Computed values

Within LDA, RbZn4P2As (No. 123) (remark: without LO-TO splitting) is found to have a highest optical phonon frequency at Γ of 318 cm^-1.

In the lab, BaC2 (I4/mmm) shows a highest zone-centre phonon of 1832 cm⁻¹ (powder). Within r2SCAN, barium carbide (No. 15) (remark: without LO-TO splitting) is found to have a highest optical phonon frequency at Γ of 1895 cm^-1.

Experiment gives unstrained Ga2S3 (Cc) a highest zone-centre phonon of 411 cm⁻¹ (powder, infrared spectroscopy). Within r2SCAN, hexagonal Ga2S3 (P61) (+1% biaxial strain in the (11-20) plane) (remark: without LO-TO splitting) is found to have a highest optical phonon frequency at Γ of 405 cm^-1.

Within PET-OMat-S (machine-learned potential), MnCoZn4 (No. 123) (ε = -3% along [100], all other strain components zero) (remark: without LO-TO splitting) is found to have a highest optical phonon frequency at Γ of 249 cm^-1.

Within r2SCAN, TaCo2Ga (No. 225) (-3.6% (001) biaxial strain) (remark: without LO-TO splitting) is found to have a highest optical phonon frequency at Γ of 258 cm^-1.

Within PET-OMAD-S (machine-learned potential), AlTaW4 (No. 65) (remark: without LO-TO splitting) is found to have a highest optical phonon frequency at Γ of 302 cm^-1.

Within rVV10, MgSiS3 (No. 148) (remark: without LO-TO splitting) is found to have a highest optical phonon frequency at Γ of 433 cm^-1.

Ti3Fe2Zn (No. 123) (at a pressure of 7.5 GPa) was studied in SevenNet-l3i5 (machine-learned potential) (remark: without LO-TO splitting), where its highest optical phonon frequency at Γ equals 314 cm^-1.

PbGe (No. 186) was studied in r2SCAN (remark: without LO-TO splitting), where its highest optical phonon frequency at Γ equals 190 cm^-1.

Within r2SCAN, MgTiRuIr (F-43m) (remark: without LO-TO splitting) is found to have a highest optical phonon frequency at Γ of 346 cm^-1.

Within PBEsol, Y2CN2O2 (No. 194) (ε = +2.25% along [0001], all other strain components zero) (remark: without LO-TO splitting) is found to have a highest optical phonon frequency at Γ of 2178 cm^-1.

Within rev-vdW-DF2, Y2BiO2 (No. 139) (remark: without LO-TO splitting) is found to have a highest optical phonon frequency at Γ of 529 cm^-1.

Ga4Te3Se (No. 6) (+1.5% shear deformation between [100] and [010]) was studied in rVV10 (remark: without LO-TO splitting), where its highest optical phonon frequency at Γ equals 267 cm^-1.

Within PBEsol, BNbO4 (No. 216) (remark: without LO-TO splitting) is found to have a highest optical phonon frequency at Γ of 1116 cm^-1.

In4AlP4Sb (No. 44) was studied in PBEsol (remark: without LO-TO splitting), where its highest optical phonon frequency at Γ equals 385 cm^-1.

Within r2SCAN, KLaIn2I5Cl (No. 1) (remark: without LO-TO splitting) is found to have a highest optical phonon frequency at Γ of 217 cm^-1.

PtSSe (No. 166) (+1.8% shear deformation between [1-100] and [0001]) was studied in rVV10 (remark: without LO-TO splitting), where its highest optical phonon frequency at Γ equals 310 cm^-1.

NaCuHgSnS4 (I-4) (on the lattice of AgCuHgSnS4) was studied in MACE-MPA-0 (machine-learned potential) (remark: without LO-TO splitting), where its highest optical phonon frequency at Γ equals 319 cm^-1.

Within HISS, Ag3VTe4 (No. 215) (+1% (110) biaxial strain) (remark: without LO-TO splitting) is found to have a highest optical phonon frequency at Γ of 279 cm^-1.

LaPdSi (No. 194) was studied in N12 (remark: without LO-TO splitting), where its highest optical phonon frequency at Γ equals 316 cm^-1.

In the lab, BiSeBr (Pnma) shows a highest zone-centre phonon of 180 cm⁻¹ (film, Raman). Within LDA, BiSeBr (P21/m) (on the lattice of BiTeBr) (remark: without LO-TO splitting) is found to have a highest optical phonon frequency at Γ of 175 cm^-1.

YRhTe (No. 216) was studied in PBEsol (remark: without LO-TO splitting), where its highest optical phonon frequency at Γ equals 188 cm^-1.

bromosilane (No. 36) (at a pressure of 3 GPa) was studied in r²SCAN+D3(BJ) (remark: without LO-TO splitting), where its highest optical phonon frequency at Γ equals 2354 cm^-1.

Ta2CdCl6 (No. 12) (at the lattice parameters of V2CdCl6) was studied in r²SCAN+D3(BJ) (remark: without LO-TO splitting), where its highest optical phonon frequency at Γ equals 331 cm^-1.